[r²SCAN] Mg2SiO4 (magnesium orthosilicate) [Pbam, no. 55], under an applied pressure of 7.5 GPa: average volume per atom = 8.5 Å^3/atom [experimental value: Mg2SiO4 (Pnma) at ambient pressure: volume = 10.33 Å³/atom (298 K, diffraction)]
[GGA-PBE] NaLiVNbS6 [R3, no. 146]: average volume per atom = 23.1 Å^3/atom
[GGA-PBEsol] Nb2CP MAX phase: average volume per atom = 13.3 Å^3/atom
[GGA-PBEsol] Ba2CdTeS6 [I4/m, no. 87], under an applied pressure of 3 GPa: average volume per atom = 24.3 Å^3/atom
[GGA-PBEsol] Ba2TaZrO6 [P4/mmm, no. 123], under an applied pressure of 2.5 GPa: average volume per atom = 13.9 Å^3/atom
[MACE-MPA-0 (machine-learned potential)] ordered In0.5GaAl0.5O3 [Cm, no. 8], biaxially strained by +2% in the (010) plane: average volume per atom = 11.9 Å^3/atom
[PET-OMAD-S+D3(BJ) (machine-learned potential)] ZrSnS4 [P2/m, no. 10], -2% [001] uniaxial strain: average volume per atom = 20.7 Å^3/atom
[PET-MAD-S 1.6+D3(BJ) (machine-learned potential)] polar orthorhombic zirconium dioxide, biaxially strained by +2% in the (100) plane: average volume per atom = 11.6 Å^3/atom [experimental value: unstrained ZrO2 (Pca21): volume = 11.28 Å³/atom (diffraction)]
[r²SCAN] PbZrO2Se [P4/mmm, no. 123], under an applied pressure of 3 GPa: average volume per atom = 18.4 Å^3/atom
[PET-OMAD-S (machine-learned potential)] GaAl2N2P [P2_1, no. 4], +3% [100] uniaxial strain: average volume per atom = 13.5 Å^3/atom
[GGA-PBE] HfWC2 [Pmm2, no. 25]: average volume per atom = 11.7 Å^3/atom
[PBE+D3(BJ)] zinc-blende AlAs [F-43m]: average volume per atom = 22.9 Å^3/atom [experimental value: volume = 22.67 Å³/atom (diffraction)]
[DFT-LDA] ScSbSeTe2 [R3m, no. 160]: average volume per atom = 27.4 Å^3/atom
[GFN1-xTB (tight binding)] ordered InP0.75As0.25 [Cm, no. 8], biaxially strained by +0.5% in the (010) plane: average volume per atom = 27.1 Å^3/atom
[PBE+D3(BJ)] In3P2Sb [I-4m2, no. 119]: average volume per atom = 28.3 Å^3/atom
[non-SCC DFTB (tight binding)] SiO2 (silica) [Cmcm, no. 63], biaxially strained by -0.5% in the (100) plane: average volume per atom = 17.9 Å^3/atom [experimental value: unstrained SiO2 (P3221): volume = 12.55 Å³/atom (diffraction)]